DFT results

Cd1 Pb7 [Fm$\bar{3}$m] | r²SCAN | bulk modulus B 44 GPa
Cu3 O5 Ra2 [Cmmm] | r2SCAN+U | bulk modulus B 100 GPa
Co4 Fe7 Ga1 [P4/mmm] | r²SCAN | bulk modulus B 190 GPa
Al9 B1 O18 Sr1 Zr1 [P6$_{3}$/m] | r²SCAN | bulk modulus B 209 GPa
D03 TaW$_{3}$ | r²SCAN | bulk modulus B 292 GPa
Ca1 N3 Ti2 [Immm] | r²SCAN | bulk modulus B 180 GPa
ordered inverse spinel Zn$_{2}$SnO$_{4}$ [P4$_{1}$22] | r²SCAN | bulk modulus B 165 GPa; vs expt.: Zn2SnO4 (inverse cubic spinel, Fd-3m): bulk modulus = 150 GPa (300 K, high-pressure synchrotron powder XRD)
La2 Te1 [I4/mmm] | r²SCAN | bulk modulus B 55 GPa
In2 O1 Sc4 [I4/mmm] | r²SCAN | bulk modulus B 83 GPa
Cs6SiS4 [P63mc] | GGA-PBEsol | bulk modulus B 10 GPa
Be2 Cd1 Se3 [Cmc2$_{1}$] | r2SCAN+rVV10 | bulk modulus B 71 GPa
Al2 Mg1 N4 Si1 [Pmn2$_{1}$] | r²SCAN | bulk modulus B 199 GPa
Ge3 Mg4 Sr1 [P4/mmm] | r²SCAN | bulk modulus B 54 GPa
Mo1 O12 Te3 Y2 [Pnma] | r2SCAN+rVV10 | bulk modulus B 66 GPa
Au3 K3 Sb2 [R$\bar{3}$m] | r²SCAN | bulk modulus B 22 GPa
Fe2CrAl [Fm-3m] | r²SCAN | bulk modulus B 132 GPa